Calculated properties

According to r²SCAN, Zr2Sb (space group I4/mmm) has a room-temperature resistivity of 37 μΩ cm. At the r²SCAN level, Ca2Pd2In (space group C2/c) shows a room-temperature resistivity of 20 μΩ cm. At the PBEsol + spin-orbit coupling level, BaPtAs2 (barium platinum arsenide) (space group Cmcm) shows a room-temperature resistivity of 43 μΩ cm. According to r²SCAN, HoIr2 intermetallic (space group Fd-3m) has a room-temperature resistivity of 77 μΩ cm. At the PBEsol + spin-orbit coupling level, Ta2MoRh intermetallic (space group Fm-3m) shows a room-temperature resistivity of 35 μΩ cm. At the PBEsol + spin-orbit coupling level, PdBi intermetallic (space group P6_3/mmc) shows a room-temperature resistivity of 15 μΩ cm. Measurements on TaB2 (P6/mmm) find a resistivity of 14 μΩ cm (298 K, probably sintered sample). According to r²SCAN, tantalum diboride (TaB2) (space group I4_1/amd) has a room-temperature resistivity of 9 μΩ cm. According to r²SCAN, C15 Pt2La has a room-temperature resistivity of 28 μΩ cm. Experimentally, Ni (Fm-3m) has a resistivity of 6.8 μΩ cm (pure). According to PBEsol, hcp nickel has a room-temperature resistivity of 2 μΩ cm. According to PBEsol, Sr2CoOsO6 (space group I4/m) has a room-temperature resistivity of 80 μΩ cm. At the r²SCAN level, Ba2Nb5O9 (barium niobium oxide) (space group P4/mmm) shows a room-temperature resistivity of 24 μΩ cm. At the PBEsol + spin-orbit coupling level, LaPt intermetallic (space group Cmcm) shows a room-temperature resistivity of 19 μΩ cm. According to PBEsol, L10 MnGa (space group P4/mmm) has a room-temperature resistivity of 20 μΩ cm. At the r²SCAN level, LaPd6Si4 (space group P-6m2) shows a room-temperature resistivity of 31 μΩ cm. According to r²SCAN, LaNiZnSn2 intermetallic (space group P4/nmm) has a room-temperature resistivity of 22 μΩ cm. According to r²SCAN, TaMoN (tantalum molybdenum nitride) (space group P4/nmm) (remark: Its bands change steeply within kT of the Fermi level, as in a semimetal, so the values depend strongly on where the functional puts the bands' edges) has a room-temperature resistivity of 12 μΩ cm. At the PBEsol level, MnPd7Ge2 (manganese palladium germanide) (space group I4/mmm) shows a room-temperature resistivity of 15 μΩ cm. According to PBEsol + spin-orbit coupling, B19 IrMo (space group Pmma) has a room-temperature resistivity of 12 μΩ cm. At the r²SCAN level, La3Mg2Ag3In intermetallic (space group Amm2) shows a room-temperature resistivity of 88 μΩ cm. At the r²SCAN level, Ti3TaN4 (titanium tantalum nitride) (space group Pm-3m) shows a room-temperature resistivity of 24 μΩ cm. According to PBEsol + spin-orbit coupling, HfTa2 intermetallic (space group P6_3/mmc) has a room-temperature resistivity of 100 μΩ cm. At the PBEsol + spin-orbit coupling level, LaOs2Si2 (lanthanum osmium silicide) (space group I4/mmm) shows a room-temperature resistivity of 21 μΩ cm. At the r²SCAN level, CaNi2Si2 (calcium nickel silicide) (space group I4/mmm) shows a room-temperature resistivity of 13 μΩ cm. In the lab, CaC6 (R-3m) shows a resistivity of 46 μΩ cm (in the basal plane, 300 K, dc four-probe). At the r²SCAN level, CaC6 (calcium carbide) (space group R-3m) shows a room-temperature resistivity of 18 μΩ cm. According to r²SCAN, Li15Pd4 intermetallic (space group I-43d) has a room-temperature resistivity of 30 μΩ cm. At the r²SCAN level, TbNiAl2 intermetallic (space group Cmcm) shows a room-temperature resistivity of 22 μΩ cm. At the r²SCAN level, Er5Si3 (erbium silicide) (space group P6_3/mcm) shows a room-temperature resistivity of 110 μΩ cm. At the r²SCAN level, Ti2C (space group Fd-3m) shows a room-temperature resistivity of 27 μΩ cm. According to r²SCAN, epsilon-NiIn (space group P6/mmm) has a room-temperature resistivity of 8 μΩ cm. According to PBEsol + spin-orbit coupling, Mo2RhPt intermetallic (space group Pmm2) has a room-temperature resistivity of 11 μΩ cm. At the r²SCAN level, Sc2Pt (space group Pnma) shows a room-temperature resistivity of 120 μΩ cm. According to PBEsol, Heusler Co2ZrSn (space group Fm-3m) has a room-temperature resistivity of 30 μΩ cm.